First-principles data

Q: What does r2SCAN give for Zr3NaN4 [Pm-3m, no. 221]?
A: The bulk modulus is 232 GPa.

Task: estimate the r2SCAN result for AuBe [Pm-3m].
Answer: volume 12.8 Å^3/atom
In experiments on AuBe (P213), the volume is 12.71 Å³/atom (diffraction).

Q: What does r2SCAN give for Pr6O7Se2 [P31m, no. 157]?
A: The max. k_t² is 4.3 %, the d33,max is 6.7 pC/N, the maximum longitudinal piezoelectric stress coefficient is 0.70 C/m2, the maximum effective transverse piezoelectric coefficient e31,f is 0.24 C/m2, the highest longitudinal piezoelectric g constant is 60.8 mV m/N and the maximum energy harvesting figure of merit e31,f²/ε is 0.5 GPa.

Q: What does r2SCAN give for ZnZrGe [I4/mmm, no. 139]?
A: The density ρ is 7.31 g/cm3, the E_hull (compound itself excluded from the hull) is -9 meV atom⁻¹, the cohesive energy per atom is 4.28 eV atom⁻¹ and the DOS at EF is 0.36 per eV per atom.

Task: estimate the PBEsol result for GaCuLi [P63/mmc, no. 194].
Answer: volume 13.3 Å^3/atom

Q: What does r2SCAN give for Sn5Li13 [P-3m1, no. 164]?
A: The computed E_gap is 0.00 eV.

Task: estimate the PBEsol result for sodium tellurate [Pbam, no. 55].
Answer: volume 12.6 Å^3/atom
When Na2TeO4 (Pbcn) is measured, the volume is 13.22 Å³/atom (diffraction).

Q: What does a calculation of effective masses (r²SCAN on HSE06's structure, without spin-orbit coupling) give for NaCuZrSe3 [Pnma]?
A: The smallest principal effective mass of holes is 0.36 m_e, the energy separation between the highest and second-highest valence bands at the VBM k-point is 0.02 eV, the smallest splitting between the lowest and next conduction bands near the conduction band minimum is 0.00 eV, the closest approach in energy of the top valence band to the next lower band around the VBM is 0.00 eV, the energy separation between the CBM and the opposite-spin conduction band edge is 0.00 eV and the absolute VBM offset between spin channels is 0.00 eV.